At the DFT-r2SCAN level, the (11-20) face of scandium aluminum nitride (ScAlN2) (space group R3m) (9.8 Å slab) shows a conduction band minimum below the vacuum level of 1.95 eV. When Pd (Fm-3m) is measured, the work function is 5.1 eV (clean surface in vacuum). At the DFT-PBEsol level, the (001) face of Pd (7.8 Å slab) shows an electron work function of 5.22 eV. At the MACE-MPA-0 (machine-learned potential) level, a neutral Ge-on-Pd antisite in MnP-type PdGe (space group Pnma) (32-atom cell, Ge-rich) shows a defect formation energy of 0.99 eV. According to DFT-PBE, neutral interstitial B (B_i) in fct FePt (32-atom supercell at +1.6% (001) epitaxial strain) has a maximum host-atom displacement of 0.140 angstrom. At the DFT-PBE level, ReRu intermetallic (space group P-3m1) shows a D(E) averaged from about 0.2 eV below to about 0.2 eV above E_F of 0.790 states/eV per atom and a ⟨v_F⟩ of 5.472 10⁵ m/s. At the DFT-PBEsol level, substitutional Hf on the Ti site (Hf_Ti) in cubic TiC (1 in every 16 substituted) shows an energy of substitution of 0.28 eV. At the r2SCAN+rVV10 level, Rb4MoSe2S2 (space group Cmm2) shows a largest local magnetic moment (spin contribution) of 1.510 μ_B. At the PBE+D3(BJ) level, Sn3GeS8 (space group P2/m) shows an electron effective mass of 0.51 m₀. In the lab, undoped CdGa2Se4 (I-4) shows a band gap of 2.43 eV (single crystal, photoelectric measurements). According to TPSS, substitutional Au on the Cd site (Au_Cd) in defect chalcopyrite CdGa2Se4 (space group I-4) (1 in every 5 substituted) (remark: doubtful: the moment doesn't fit the electron count, so bands are partly filled on this k-mesh) has a calculated width of the largest electronic gap close to E_F of 1.099 eV and a calculated HOMO-LUMO gap of 0.000 eV. According to DFT-PBE, a neutral Al vacancy (V_Al) (site 1 of 3) in indium aluminum nitride (InAlN2) (space group P3m1) (36-atom host supercell) has an average outward displacement of the defect's nearest neighbors of 0.419 angstrom and a maximum host-atom displacement of 0.463 angstrom. According to SCAN, a neutral Ti vacancy (V_Ti) in titanium zirconium nitride (TiZr2N3) (space group P-3m1) (24-atom simulation cell, with respect to the elemental phases) (remark: doubtful: it includes the strain energy of another functional's geometry) has a defect formation energy of 3.33 eV. According to DFT-HSE06, the (11-20) face of cadmium manganese telluride (CdMnTe2) (space group P3m1) (9.0 Å slab) (remark: not the ground state) has a conduction band minimum below the vacuum level of 3.37 eV. Experiment gives GaS (P63/mmc) an ionisation energy of 6.5 eV (ultraviolet photoemission in ultrahigh vacuum). At the DFT-PBE level, a free-standing 2D crystal of β-GaS (2 ML) shows an ionization potential of 5.96 eV. According to DFT-r2SCAN, the (100) face of tungsten molybdenum silicide (W2MoSi6) (space group C2/m) (7.8 Å slab) has a mean nearest-neighbor separation of 2.521 angstrom, a geometric slab thickness excluding atomic radii of 6.289 angstrom and a shortest interatomic distance d_min of 2.505 angstrom. At the DFT-PBE level, the (11-20) face of InGaNAs (space group P3m1) (3.8 Å slab) shows an ionization potential of 5.29 eV. According to DFT-PBEsol, a neutral Sn vacancy (V_Sn) in a sheet of tin selenide (SnSe2) (biaxial strain ε_∥ = +1.5%, cell size 36 atoms) has a z_max − z_min of the atomic positions of 4.026 angstrom, an average outward displacement of the defect's nearest neighbors of -0.271 angstrom and a maximum host-atom displacement of 1.133 angstrom. According to SevenNet-0 (machine-learned potential), a neutral O vacancy (V_O) (site 3 of 3) in GeSi3O8 (space group Cmmm) (24-atom simulation cell, with respect to the elemental phases) has a defect formation energy of 6.86 eV. According to rVV10, Sn2W2S4TeSe3 (space group P3m1) has a D(E) averaged from about 0.4 eV below to about 0.4 eV above E_F of 0.265 states/eV per atom. According to DFT-PBEsol, Cs4NBr (space group P-43m) has a lattice parameter along the a axis of 7.349 angstrom, a D_calc of 2.617 g/cm³, a mean nearest-neighbor separation of 2.893 angstrom and an average distance d_avg from Br to the 4 nearest atoms of 3.616 angstrom. According to DFT-PBEsol, a (11-20)-oriented slab of ThCd2 intermetallic (approximately 8 Å thick, with Zr on the outermost Th sites) has a D(E) averaged from about 0.2 eV below to about 0.2 eV above E_F of 1.395 states/eV per atom. According to PBE+D3(BJ), sodium titanium tungsten oxide (NaTiWO4) (space group P3m1) has an atomic volume of 10.8 Å3/atom. At the DFT-PBEsol level, substitutional Sn on the Sb site (Sn_Sb) in Ca4Sb2Se (space group P-6m2) (12.5% Sn-doped) shows a lattice parameter along the a axis of 4.940 angstrom, a lattice parameter c of 11.24 angstrom, an avg. dopant–NN distance (3 neighbors) of 3.079 angstrom and a change in average atomic volume of -0.067 %. When Ir (Fm-3m) is measured, the product of resistivity and mean free path is 3.8 10⁻¹⁶ Ω m² (film, 295 K, by Fuchs' model, Fuchs-Sondheimer fit of resistivity against thickness). According to DFT-PBE, fcc Ir (space group Fm-3m) has a D(E) averaged from about 0.4 eV below to about 0.4 eV above E_F of 1.000 states/eV per atom, an intraband plasma frequency ω_p (isotropic average) of 10.46 eV and a direction-averaged resistivity scaling figure of merit (ρ_0λ) of 3.720 10⁻¹⁶ Ω m². At the DFT-r2SCAN level, the (100) face of Si5C (space group I-4m2) (7.1 Å thick hydrogen-passivated film) shows an ionization potential of 4.21 eV.